Simulation summary

- AsSeCl (No. 11): HSE06+D3(BJ) calculated minimum vertical band gap 1.677 eV, median of the energy distribution of optical transitions 4.849 eV
- Pb2ZnSeTe2 (I4/mmm): DFT-HSE06 calculated minimum vertical band gap 1.070 eV
- Li2PbSnS2Se2 (P2), +0.75% biaxial strain in the (001) plane: DFT-HSE06 calculated minimum vertical band gap 2.843 eV, E_strained − E_unstrained 0.358 meV atom⁻¹, average of the two in-plane principal stresses (tension taken as positive) 0.395 GPa
- Mg5TeSe4 (Immm), +1% biaxial strain in the (100) plane: GW (G₀W₀@r2SCAN) calculated minimum vertical band gap 1.994 eV
- tetraiodomethane (No. 36): HSE06+D3 calculated minimum vertical band gap 2.632 eV
- barium metagermanate (No. 166), on the lattice of BaSiO3: DFT (LDA) calculated minimum vertical band gap 3.378 eV
- BiSbO4 (I41/amd): DSH calculated minimum vertical band gap 4.313 eV
- Pb3Be3S2Se4 (Cm), +1.5% uniaxial strain along [010], other dimensions held: DFT-HSE06 calculated minimum vertical band gap 1.997 eV, median of the energy distribution of optical transitions 5.236 eV
- CdTl₂GeO₄ (No. 82), on the lattice of K2CdGeO4: DD-RSH-CAM calculated minimum vertical band gap 3.367 eV
- PtZr₂HfS₈ (No. 10), on the lattice of HfZr2PtSe8: HSE06+D3(BJ) calculated minimum vertical band gap 2.175 eV
- ZnHgCdS₃ (No. 156): GW (G₀W₀@PBEsol) calculated minimum vertical band gap 1.034 eV
- Bi₃Be₄Cs (No. 123): DFT-HSE06 calculated minimum vertical band gap 0.242 eV
- Li2SnF6 (P-31m): r2SCAN0 calculated minimum vertical band gap 8.969 eV
- wurtzite GaAs (P63mc), +3% biaxial strain in the (11-20) plane: TASK calculated minimum vertical band gap 0.845 eV [observed: unstrained GaAs (cubic, F-43m): band gap 1.42 eV (direct)]
- CdPb₃Se₄ (No. 38): LDA (VWN) calculated minimum vertical band gap 0.603 eV
- silver aluminum disulfide (No. 156), +1% uniaxial strain along [11-20], other dimensions held: B3PW91 calculated minimum vertical band gap 3.193 eV [observed: unstrained AgAlS2 (I-42d): band gap 3.19 eV (single crystal, 300 K, thermoreflectance)]